Calculations on monoclinic Cu2CdGeSe3Te in Cm, No. 8 (+0.5% uniaxial strain along [010]) with GW (G0W0@r2SCAN) yield a computed VBM–CBM gap of 0.28 eV. Calculations on monoclinic KSnFI2 in P21/m, No. 11 with HSE06+D3(BJ) yield a computed VBM–CBM gap of 3.24 eV. Calculations on rhombohedral indium sesquioxide in R-3, No. 148 with evGW0@PBEsol yield a computed VBM–CBM gap of 2.47 eV. As measured, In2O3 (Ia-3) has an optical gap of 3.7 eV (roughly, the onset of strong absorption, above a weak onset, at an unstated temperature). With HSEsol, we obtain for monoclinic ordered Hf0.5Ti0.5O2 in P2/c, No. 13 a computed VBM–CBM gap of 4.36 eV. In the lab, Hf0.5Ti0.5O2 (orthorhombic, Pbcn) shows an optical gap of 3.42 eV (film, annealed, indirect allowed transition, XPS Hf:Ti 0.38:0.62, optical absorption). With N12-SX, we obtain for trigonal SnZnS2 in P3m1, No. 156 a computed VBM–CBM gap of 1.62 eV. Calculations on tetragonal Ni3CuAl2 in P4/mmm, No. 123 with HSEsol+SOC yield a computed VBM–CBM gap of 0.00 eV. Calculations on trigonal NaCaInF6 in P3, No. 143 with MS2 yield a computed VBM–CBM gap of 5.03 eV. Calculations on tetragonal BaAgGa3 in I-4m2, No. 119 (on the lattice of BaMgGa3) with vdW-DF2 yield a computed VBM–CBM gap of 0.00 eV. With DD-r2SCANH, we obtain for monoclinic CdZn3Se2Te2 in Pm, No. 6 (-2.4% biaxial strain in the (010) plane) a computed VBM–CBM gap of 1.82 eV. With HISS+SOC, we obtain for tetragonal ScZrNi2 in P4/mmm, No. 123 a computed VBM–CBM gap of 0.00 eV. Calculations on orthorhombic Ca2Pd2Si in Immm, No. 71 with r²SCAN yield a computed VBM–CBM gap of 0.00 eV. Calculations on ilmenite-type lithium metatantalate with DSH yield a computed VBM–CBM gap of 7.54 eV. In experiments on LiTaO3 (R3c), the band gap is 4.7 eV.